Computed values

Within PBEsol, IrNaK2H6 (Fm-3m, no. 225) is found to have a volume per atom of 12.8 Å³/atom.
rhombohedral cadmium metastannate was studied in CAM-B3LYP, where its volume per atom equals 13.1 Å³/atom.
VGeO4 (I41md) was studied in PBEsol, where its volume per atom equals 9.6 Å³/atom.
MnTiHfBa3O9 (P3m1, no. 156) was studied in PBEsol, where its volume per atom equals 12.7 Å³/atom.
Within PBEsol, Sn2PdAg7Au2 (Cm, no. 8) is found to have a volume per atom of 17.4 Å³/atom.
Within PBEsol, Zn2MgSrSi2 (C2/m, no. 12) is found to have a volume per atom of 19.5 Å³/atom.
Sr4Zn4Bi3AsF4 (I4mm) was studied in PBEsol, where its volume per atom equals 21.3 Å³/atom.
Within r2SCAN+D3(BJ), WMoNbSe6 (Cm, no. 8) is found to have a volume per atom of 20.8 Å³/atom.
In2AsPS2 (Pm, no. 6) was studied in r²SCAN, where its volume per atom equals 21.5 Å³/atom.
Within HSE06, chalcopyrite ZnSiAs2 (I-42d) is found to have a volume per atom of 21.6 Å³/atom.
wurtzite indium nitride (P6_3mc, no. 186) was studied in PBEsol, where its volume per atom equals 15.4 Å³/atom. Experiment gives it a volume of 15.39 Å³/atom (diffraction).
Within PBEsol, SrCa3Ir2Rh6 (R3m) is found to have a volume per atom of 17.7 Å³/atom.
Within PBEsol, GaIn4P2As3 (C2, no. 5) is found to have a volume per atom of 25.8 Å³/atom.
Within LDA, Hf2MoWO10 (Pm) is found to have a volume per atom of 12.4 Å³/atom.
Sc2Pd3Au4 (C2/m) was studied in r²SCAN, where its volume per atom equals 16.9 Å³/atom.
IrCo3Ce2B4C2 (C222, no. 21) was studied in r²SCAN, where its volume per atom equals 11.3 Å³/atom.
Within r2SCAN+D4, ZnAu4 (R-3m, no. 166) is found to have a volume per atom of 16.7 Å³/atom.
Within BEEF-vdW, Pb2Cs4Cl4I3Br (Amm2, no. 38) is found to have a volume per atom of 46.8 Å³/atom.
RhAuGeSe4 (Imma, no. 74) was studied in PBEsol, where its volume per atom equals 21.4 Å³/atom.
beryllium diphosphide (P2_1/c, no. 14) was studied in PET-OMAD-S+D3(BJ) (machine-learned potential), where its volume per atom equals 15.5 Å³/atom.
Cu2Sb3 (R-3c, no. 167) was studied in LDA, where its volume per atom equals 20.9 Å³/atom.
lead selenide (P6_3/mmc, no. 194) was studied in PBEsol, where its volume per atom equals 28.8 Å³/atom. Experiment gives PbSe (Fm-3m) a volume of 28.45 Å³/atom (120 K, diffraction).
Within PBEsol, Al2Ga3BAs6 (Cm, no. 8) is found to have a volume per atom of 21.2 Å³/atom.
Within SevenNet-0 (machine-learned potential), Zr2Sc2N3 (C2/m, no. 12) is found to have a volume per atom of 13.5 Å³/atom.
Within MACE-MPA-0 (machine-learned potential), SnAu2Mg (Fm-3m, no. 225) is found to have a volume per atom of 20.0 Å³/atom.
Within r2SCAN+D3(BJ), SnTi2S6 (P-31m, no. 162) is found to have a volume per atom of 20.5 Å³/atom.
Within SevenNet-l3i5+D3(BJ) (machine-learned potential), Mg2AlSbO6 (R3, no. 146) is found to have a volume per atom of 10.1 Å³/atom.
Within PBEsol, AuCuLaGe2 (I-4m2, no. 119) is found to have a volume per atom of 19.0 Å³/atom.
SnSr6GeO2 (Imm2, no. 44) was studied in PBEsol, where its volume per atom equals 25.9 Å³/atom.
Within PBEsol, Ag3Ca3AsP2 (P-6, no. 174) is found to have a volume per atom of 19.6 Å³/atom.
Within PET-OMAD-S (machine-learned potential), CuHfGe2 (P4/nmm, no. 129) is found to have a volume per atom of 15.8 Å³/atom.
Ta2IrRu5Si4 (I4/mmm) was studied in HISS, where its volume per atom equals 13.2 Å³/atom.